Within r²SCAN, a Mn atom occupying a Fe lattice site (Mn_Fe) (site 1 of 2) in orthorhombic FeSi2 (1 in 8) is found to have a net spin magnetic moment per cell of 1 Bohr magnetons and a highest spin magnetic moment among all atomic sites of 1.239 Bohr magnetons. Within GGA-PBEsol, hexagonal SrRh6SbAs3 (P-6m2) is found to have an electronic density of states near the Fermi level (within about 0.4 eV) of 0.496 states/eV per atom. Within mBJ, pyrite-type ZnSe2 (Pa-3) is found to have a calculated band-gap energy of 1.50 eV. Within r²SCAN, a Na atom occupying a Li lattice site (Na_Li) in cubic LiWF6 (Fm-3m) (1 in 4) (remark: doubtful: the average over energy may be far from the value at the Fermi level itself, and can even change the other way) is found to have an electronic density of states near the Fermi level (within about 0.4 eV) of 1.009 states/eV per atom. Within r²SCAN+rVV10, an As atom occupying a P lattice site (As_P) (site 1 of 2) in monoclinic P2WO8 (C2/m) (25% As) is found to have a lattice constant a of 15.33 Å, a cell length b of 5.179 Å, a lattice constant c of 6.996 Å, a mean dopant–neighbour distance over the 4 closest atoms of 1.687 Å and a change in cell volume per atom of 1.641 %. The neutral vanadium vacancy (Vac_V) (site 1 of 2) in monoclinic ordered Ta0.5Nb2.5VC2 (Pm) (24-atom cell, from the pure elements) was studied in MACE-MPA-0 (machine-learned potential), where its formation energy equals 3.85 eV. Within GGA-PBEsol, an In atom occupying a Pd lattice site (In_Pd) (13-fold site) in tetragonal La2Rh2Pd4B (P4/mmm) (1 in 16) is found to have an electronic density of states near the Fermi level (within about 0.4 eV) of 0.122 states/eV per atom. Within r²SCAN, the (110) facet of tetragonal RhCoNiAl3 (P4mm) (6.2 Å film) is found to have a net magnetization of 0.09 Bohr magnetons per atom. Within r²SCAN+SOC, the (110) facet of tetragonal NbRh2Al3 (P4/mmm) (6.2 Å film) is found to have a WF of 4.52 eV. Fe substituting for In in delafossite AgInO2 (R-3m) (1 in 7) was studied in HSE (remark: doubtful: the run may have ended in a false, metastable or unconverged electronic or spin state), where its calculated largest eigenvalue gap in the neighborhood of the Fermi level equals 1.708 eV, its calculated E_gap (HOMO-LUMO) equals 1.708 eV, its net spin magnetic moment per cell equals 1 Bohr magnetons and its highest spin magnetic moment among all atomic sites equals 1.026 Bohr magnetons. Experiment gives undoped AgInO2 (R-3m) an optical gap of 1.9 eV (optical onset). The (100) facet of monoclinic TiPd2Au4 (C2/m) (4.5 Å film) was studied in BLYP (remark: doubtful: it includes the strain energy of another functional's geometry), where its surface energy equals 0.81 J/m2. hexagonal Li2NbVSe4 (P-6m2) was studied in r²SCAN, where its conduction-band effective mass equals 0.95 m_0. The (11-20) facet of rhombohedral MoPd3 (R-3m) (6.9 Å film) was studied in r²SCAN, where its WF equals 4.43 eV. Within r²SCAN, a Zn atom occupying a Pd lattice site (Zn_Pd) in hexagonal CoPdNi2 (P-6m2) (1 in 9) is found to have a ΔE_sub of -1.06 eV. Within GGA-PBEsol, the (11-20) facet of rhombohedral SrPdNiZn (R3m) (4.3 Å film) is found to have a WF of 3.85 eV. A neutral C vacancy in CaPt2B2C (I4/mmm) (30-atom cell) was studied in HSE, where its electronic density of states near the Fermi level (within about 0.4 eV) equals 0.147 states/eV per atom.